First-principles data

Crystal; Symmetry; measured; Functional; Remark; Result
C7H10CoN2O11; P-1, triclinic; -; r2SCAN+U+rVV10 shifted to the HSE06 gap; -; "refractive index at long wavelengths 1.87; electronic permittivity 3.49; refractive index at 589 nm 2.04; birefringence at long wavelengths 0.584; birefringence at 589 nm 0.883; onset of direct absorption at 1 per μm 2.48 eV"
CaNiSb; Pnma, orthorhombic; -; r²SCAN; -; "absorption of a small sphere in water (400 to 700 nm) 15 μm²/μm³; absorption of a small sphere in water (700 to 1350 nm) 12 μm²/μm³"
C12H8Br2N4Ni; Fdd2, orthorhombic; -; r2SCAN+rVV10; -; computed band gap 1.99 eV
YInTeO6; P312, trigonal; -; r²SCAN; -; formation energy -2.14 eV per atom
Sc3Co2Zn; P4/mmm; -; r²SCAN; metallic, and in good metals electrons carry most of the heat; "bulk over shear modulus 1.56; longitudinal sound speed 5.65 km/s; transverse sound speed 3.32 km/s; mean sound speed 3.68 km/s; Debye temperature 430 K; minimum lattice thermal conductivity 1.1 W/(m K)"
CsBiMgTe3; P21/m, monoclinic; -; r2SCAN+rVV10; -; "electrons per atom (filled shells, Cs 5p) 6.0; band centre from the valence band top (filled shells, Cs 5p) -8.29 eV; electrons per atom (filled shells, Bi 6s) 2.0; band centre from the valence band top (filled shells, Bi 6s) -10.20 eV; electrons per atom (filled shells, Bi 6p) 2.5; electrons per atom (filled shells, Te 5s) 1.9"
NaSr2YF8; I-4m2; -; r²SCAN; -; "nearest neighbours (Y–F) 2.30 Å; nearest neighbours (Na–F) 2.47 Å; nearest neighbours (Sr–F) 2.48 Å"
NiPdCuGa; I-4m2; -; r²SCAN; -; volume 12.6 Å³ per atom
PtAg3Zn4; P4/mmm; -; r²SCAN; -; formation energy -0.18 eV per atom
C16H13ClN2O3; Cc, monoclinic; -; r2SCAN+rVV10; -; "hole mass (along b) 3.4 m_e; hole mass (at 13° from the normal to the bc plane) 14 m_e"
ErAuIn; P-62m, hexagonal; volume 21.80 Å³/atom (diffraction); r²SCAN; -; volume 22.2 Å³ per atom
Ba2Au3Sn; Imm2; -; r²SCAN; -; "states at the Fermi level per eV per atom of its element (Ba 5d) 0.42; states at the Fermi level per eV per atom of its element (Au 5d) 0.078; states at the Fermi level per eV per atom of its element (Sn 5s) 0.035; states at the Fermi level per eV per atom of its element (Sn 5p) 1.13"